Simulation summary

KIn(TeO3)2 (space group Pnma, no. 62), r2SCAN-optimized structure / DD-r2SCANH with spin-orbit coupling / calculated band gap: 5.24 eV
rock-salt CaTe (space group Fm-3m), on the r2SCAN+rVV10 structure / GLLB-SC / calculated band gap: 3.08 eV; vs experiment: optical gap = 4.1 eV
FeSi-type manganese monosilicide / r2SCANh / calculated band gap: 0.00 eV; vs experiment: band gap = 0 eV (a metal, no gap)
K2Ce(PO4)2 (space group I4_1/amd, no. 141), r2SCAN-optimized structure / CAM-B3LYP / calculated band gap: 6.31 eV; vs experiment: K2Ce(PO4)2 (P21/c): band gap = 2.46 eV (optical absorption)